## LaY2Fe4Ni5 (C2)
PBEsol results
volume: 14.6 Å^3/atom

## Sn (Cmcm)
r2SCAN results
volume: 38.1 Å^3/atom
experiment: Sn (I41/amd): volume = 27.05 Å³/atom (diffraction)

## FrCsKNbO4 (I-4)
PET-MAD-S 1.6 (machine-learned potential) results
volume: 24.0 Å^3/atom

## Cu2AlGaSe2Te2 (C2)
r2SCAN results
volume: 24.5 Å^3/atom

## SmCuSb2 (P4/nmm)
r2SCAN results
volume: 24.3 Å^3/atom

## Cs3K2AuBi2 (C2/m)
r2SCAN results
volume: 43.3 Å^3/atom

## RuPdZnGa (F-43m)
r2SCAN results
volume: 13.6 Å^3/atom

## CsRbPtC2 (P3m1)
MACE-MPA-0 (machine-learned potential) results
volume: 27.6 Å^3/atom

## Nb2W2O11 (R-3m)
HSE06+D3 results
volume: 15.6 Å^3/atom

## Na3Sr3P2Sb (P-62m)
HSE06 results
volume: 27.3 Å^3/atom

## PdSnSe4 (P2/m)
r²SCAN+D3(BJ) results
volume: 23.0 Å^3/atom

## PdAg3 (P63/mmc)
PBEsol results
volume: 16.1 Å^3/atom

## CsIrS2 (P63/mmc)
r2SCAN results
volume: 22.4 Å^3/atom

## Mg2PbSe2Te (Cmc21)
PBEsol results
volume: 31.1 Å^3/atom

## TiCrC (R3m)
PBEsol results
volume: 11.0 Å^3/atom

## K2Se5 (C2/m)
PBEsol results
volume: 27.7 Å^3/atom

## Ru4IrRh3Co2 (C2)
PBEsol results
volume: 12.9 Å^3/atom

## NbIr3 (P63/mmc)
r²SCAN+SOC results
volume: 14.8 Å^3/atom
experiment: NbIr3 (Pm-3m): volume = 14.75 Å³/atom (diffraction)

## Ga4AlP3Sb2 (Cm)
PET-OMat-S (machine-learned potential) results
volume: 24.1 Å^3/atom

## HfZrRuCo (F-43m)
PET-OMat-S (machine-learned potential) results
volume: 16.8 Å^3/atom

## Co4Ni5 (I4/mmm)
r2SCAN results
volume: 10.6 Å^3/atom

## VRu3 (P63/mmc)
r2SCAN results
volume: 13.4 Å^3/atom

## CrGaSe3 (P21/m)
rVV10 results
volume: 24.2 Å^3/atom
experiment: CrGaSe3 (Pnma): volume = 23.41 Å³/atom (diffraction)

## Sr2CaV2O8 (Cm)
HSE06 results
volume: 13.8 Å^3/atom